{"compound": "rhombohedral NaAsF₆", "space_group": "No. 146", "method": "r²SCAN", "mean atomic volume [Å³ per atom]": 15}
{"compound": "orthorhombic BiThO₆I", "space_group": "No. 29", "method": "r²SCAN+D4", "D_calc [g/cm³]": 8.35, "decomposition energy (negative if stable) [meV per atom]": 11}
{"compound": "rhombohedral HoKS₂", "space_group": "No. 166", "system": "temperature: 300, carriers: holes, doping: 19", "method": "r²SCAN", "hole mobility μh at 300 K along the second-highest-mobility axis (AMSET) [cm²/Vs]": 22, "polar optical phonon (POP) fraction of intrinsic hole scattering at 300 K [%]": 96, "μp from AMSET at 300 K and 10¹⁹ holes/cm³ [cm²/Vs]": 21, "p-type conductivity at p = 10¹⁹ cm⁻³ and 300 K (AMSET) [S/cm]": 34, "deformation potential constant for holes [eV]": 2.6}
{"compound": "hexagonal MnLiP₂", "space_group": "No. 194", "method": "r²SCAN", "formation enthalpy [eV/atom]": -0.4}
{"compound": "monoclinic Li₂GeO₃", "space_group": "No. 15", "expt.": "Li2GeO3 (Cmc21): volume 10.66 Å³/atom (diffraction)", "method": "r²SCAN", "mean atomic volume [Å³ per atom]": 8}
{"compound": "cubic AlZnLi₂", "space_group": "No. 216", "method": "r²SCAN", "D_calc [g/cm³]": 3.00, "cohesive energy per atom [eV/atom]": 2.29, "electronic density of states at the Fermi level N(EF) [per eV per atom]": 0.23}
{"compound": "Li3Ca4OsN4", "space_group": "Cmmm", "method": "PBEsol", "largest local moment [μ_B]": 0.09, "magnetization [T]": 0.02, "abs(P(EF)) [%]": 43, "energy gain of the FM state over the most stable alternative spin configuration [meV per magnetic atom]": 6}
{"compound": "hexagonal PtSr", "space_group": "No. 194", "method": "r²SCAN", "D_calc [g/cm³]": 8.53, "decomposition energy (negative if stable) [meV per atom]": -27, "cohesive energy per atom [eV/atom]": 4.64, "electronic density of states at the Fermi level N(EF) [per eV per atom]": 0.31}
{"compound": "wurtzite MgS", "space_group": "No. 186", "method": "time-dependent LDA", "TDDFT principal electron energy-loss peak position [eV]": 16.0}
{"compound": "Au2Ga2Sn", "space_group": "I4/mmm", "method": "r²SCAN", "width of the photon-energy range with indefinite permittivity [eV]": 0.00, "chroma in the L*a*b* color space": 3, "CIE 1976 lightness (L*)": 89, "color coordinate a*": 3, "CIE 1976 colour parameter b*": 0.00, "minimum plasma energy over polarizations [eV]": 6.19}
{"compound": "tetragonal PtCaSi", "space_group": "No. 109", "method": "r²SCAN", "formation enthalpy [eV/atom]": -1.0}
{"compound": "orthorhombic TlKTe₃", "space_group": "No. 44", "system": "gap: own, wavelength: 2000, thickness: 500", "method": "r²SCAN+rVV10 with independent particles and r²SCAN+rVV10's gap, at 2000 nm", "refractive index at 2000 nm (for photon energies below the direct gap)": 4.27, "birefringence at 2000 nm (if below the direct band gap)": 2.163}
{"compound": "monoclinic NbO₄Cl", "space_group": "No. 5", "method": "r²SCAN+rVV10", "wavenumber of the softest optical phonon [1/cm]": 38, "highest Γ-point phonon frequency including LO–TO splitting [1/cm]": 970, "total width of the hyperbolic bands [1/cm]": 740, "ω_min of the polar optical modes [1/cm]": 38}
{"compound": "monoclinic MgNa₂GeS₄", "space_group": "No. 7", "method": "DD-RSH-CAM with spin-orbit coupling", "calculated energy band gap [eV]": 4.7}
{"compound": "rhombohedral KGe₂SbTe₄", "space_group": "No. 166", "method": "r²SCAN+rVV10", "D_calc [g/cm³]": 5.53, "decomposition energy (negative if stable) [meV per atom]": 29, "cohesive energy per atom [eV/atom]": 3.05}
{"compound": "tetragonal Bi₂Li", "space_group": "No. 139", "method": "r²SCAN", "magnetic moment per atom [Bohr magnetons per atom]": 0.0}